Calculated properties

tungsten(VI) oxide (Cmcm) / r²SCAN (remark: has imaginary modes; without LO-TO splitting) / top zone-centre optical mode: 1009 1/cm
AgYP2S6 (P-31c) / r²SCAN+rVV10 (remark: without LO-TO splitting) / top zone-centre optical mode: 567 1/cm
Li13P4N10Cl3 (Fm-3m) / r²SCAN (remark: has imaginary modes; without LO-TO splitting) / top zone-centre optical mode: 1177 1/cm
ordered KTe0.5S1.5 (P2_1/c) / r²SCAN+rVV10 (remark: without LO-TO splitting) / top zone-centre optical mode: 370 1/cm; vs experimental value: highest zone-centre phonon = 371 cm⁻¹ (far-infrared spectroscopy)
Cu2C4N2H3SCl (P-1) / r²SCAN+rVV10 (remark: without LO-TO splitting) / top zone-centre optical mode: 3186 1/cm
silver zinc phosphate (P2_1/c) / r²SCAN (remark: without LO-TO splitting) / top zone-centre optical mode: 1090 1/cm
KHoBeF6 (P21/m) / r²SCAN (remark: without LO-TO splitting) / top zone-centre optical mode: 861 1/cm
AuRbS (Cmcm) / r²SCAN+rVV10 (remark: without LO-TO splitting) / top zone-centre optical mode: 329 1/cm
hafnia (Pbca) / r²SCAN (remark: without LO-TO splitting) / top zone-centre optical mode: 792 1/cm; vs experimental value: HfO2 (P21/c): highest zone-centre phonon = 773 cm⁻¹ (Raman scattering)
CeNa2K2O4 (C2/m) / r²SCAN (remark: without LO-TO splitting) / top zone-centre optical mode: 516 1/cm
cubic K2SnBr6 (Fm-3m) / r²SCAN+rVV10 (remark: has imaginary modes; without LO-TO splitting) / top zone-centre optical mode: 221 1/cm
CsGaS3 (P21/c) / r²SCAN+rVV10 (remark: without LO-TO splitting) / top zone-centre optical mode: 490 1/cm
Cs2SiTeS2 (C2/m) / r²SCAN+rVV10 (remark: has imaginary modes; without LO-TO splitting) / top zone-centre optical mode: 576 1/cm
CoBa2TeO6 (Fm-3m) / r²SCAN+U (remark: without LO-TO splitting) / top zone-centre optical mode: 698 1/cm
Sn2ZnY (P4/nmm) / r²SCAN (remark: without LO-TO splitting) / top zone-centre optical mode: 182 1/cm
ordered Mg0.2Hg0.8Se (I-4m2) / r²SCAN+rVV10 (remark: without LO-TO splitting) / top zone-centre optical mode: 290 1/cm
Cs3PuO4(OH)2·3H2O (C2/c) / r²SCAN (remark: without LO-TO splitting) / top zone-centre optical mode: 3715 1/cm
FeMnF5 (C2/c) / r²SCAN+U (remark: without LO-TO splitting) / top zone-centre optical mode: 598 1/cm
neptunium tribromide (P6_3/m) / r²SCAN+rVV10 (remark: without LO-TO splitting) / top zone-centre optical mode: 166 1/cm
SrHfB2O6 (R-3) / r²SCAN (remark: without LO-TO splitting) / top zone-centre optical mode: 1254 1/cm
MnLaN2 (Pmmn) / r²SCAN (remark: without LO-TO splitting) / top zone-centre optical mode: 627 1/cm
hexagonal potassium hexafluoromanganate(IV) / r²SCAN+U (remark: without LO-TO splitting) / top zone-centre optical mode: 681 1/cm
Zr8Y2O19 (P-4m2) / r²SCAN (remark: has imaginary modes; without LO-TO splitting) / top zone-centre optical mode: 695 1/cm
IrTi3O (I4/mcm) / r²SCAN (remark: has imaginary modes; without LO-TO splitting) / top zone-centre optical mode: 572 1/cm